DFT results

According to r²SCAN, B_C in Ni3ZnC (space group No. 221) (1/8 substitution) has a unit cell dimension a of 3.737 Å, a mean distance between the dopant and its 6 nearest neighbours of 1.896 Å and a change in cell volume per atom of 0.430 %.
According to r²SCAN, Pt_Al in fluorite-type AuAl2 (1/16 substitution) has a unit cell dimension a of 6.013 Å, a mean distance between the dopant and its 4 nearest neighbours of 2.723 Å and a change in cell volume per atom of 0.385 %.
According to r2SCAN+rVV10, Ir_W in 2H-WTe2 (1/8 substitution) has a unit cell dimension a of 3.545 Å, a lattice constant c of 14.23 Å, a mean distance between the dopant and its 6 nearest neighbours of 2.739 Å and a change in cell volume per atom of 0.563 %.
According to r²SCAN, Cl_Se (next to 1 Mg and 3 Zn) in ordered Mg0.5Zn0.5Se (space group No. 156) (1/18 substitution) has a unit cell dimension a of 4.136 Å, a lattice constant c of 6.699 Å, a mean distance between the dopant and its 4 nearest neighbours of 2.680 Å and a change in cell volume per atom of 1.422 %.
According to r²SCAN, Zn_Ni in BiNiF6 (space group No. 148) (1/4 substitution) has a unit cell dimension a of 5.218 Å, a lattice constant c of 14.51 Å, a mean distance between the dopant and its 6 nearest neighbours of 2.011 Å and a change in cell volume per atom of -1.578 %.
At the r²SCAN level, Cd_Al (site 4 of 7) in Ti4ZnAl11 (space group No. 99) (4.55% Cd-doped) shows a unit cell dimension a of 3.894 Å, a lattice constant c of 16.52 Å, a mean distance between the dopant and its 12 nearest neighbours of 2.824 Å and a change in cell volume per atom of 1.076 %.
At the r²SCAN level, Co_Pd in Sc3Pd2Ni (space group No. 123) (1/8 substitution) shows a unit cell dimension a of 3.219 Å, a lattice constant c of 9.766 Å, a mean distance between the dopant and its 8 nearest neighbours of 2.779 Å and a change in cell volume per atom of -1.346 %.
At the r²SCAN level, CoNi3 (space group No. 139) shows a unit cell dimension a of 3.466 Å, a lattice constant c of 14.09 Å, a crystal density of 9.218 g cm⁻³, an average nearest-neighbor distance of 2.451 Å and an average distance between Co and its 12 nearest neighbours of 2.465 Å.
At the HSE level, Ru_Mg in wurtzite MgTe (1/18 substitution) shows a unit cell dimension a of 4.586 Å, a lattice constant c of 7.348 Å, a mean distance between the dopant and its 4 nearest neighbours of 2.675 Å and a change in cell volume per atom of -0.926 %.
According to r²SCAN, Ru2Si (space group No. 62) has a unit cell dimension a of 5.270 Å, a b of 4.008 Å and a lattice constant c of 7.401 Å.
At the r²SCAN level, Te_Mg in rocksaline MgMoN2 (1/8 substitution) shows a unit cell dimension a of 2.924 Å, a lattice constant c of 10.91 Å, a mean distance between the dopant and its 6 nearest neighbours of 2.332 Å and a change in cell volume per atom of 4.690 %.
According to r²SCAN, Cu2GeTe3 (space group No. 44) has a unit cell dimension a of 4.290 Å, a b of 12.65 Å and a lattice constant c of 5.929 Å. Experimentally, it has a = 4.212 Å (X-ray powder diffraction, on the paper's own axes).
At the r²SCAN level, MgZn3O4 (space group I4/mmm) shows a unit cell dimension a of 4.250 Å and a lattice constant c of 8.519 Å.
According to r²SCAN, Pt substituting for Ru in TaRuCoZn (space group F-43m) (1 in 8) has a unit cell dimension a of 6.022 Å, a mean distance between the dopant and its 8 nearest neighbours of 2.634 Å and a change in cell volume per atom of 0.567 %.
At the HSE level, Cu_Mg in SrMg2F6 (space group No. 162) (1/6 substitution) shows a unit cell dimension a of 5.272 Å, a lattice constant c of 5.206 Å, a mean distance between the dopant and its 6 nearest neighbours of 2.035 Å and a change in cell volume per atom of 0.707 %.
According to r²SCAN, Se_S in AgZn2InS4 (space group No. 121) (1/16 substitution) has a unit cell dimension a of 5.606 Å, a lattice constant c of 11.26 Å, a mean distance between the dopant and its 4 nearest neighbours of 2.528 Å and a change in cell volume per atom of 0.897 %.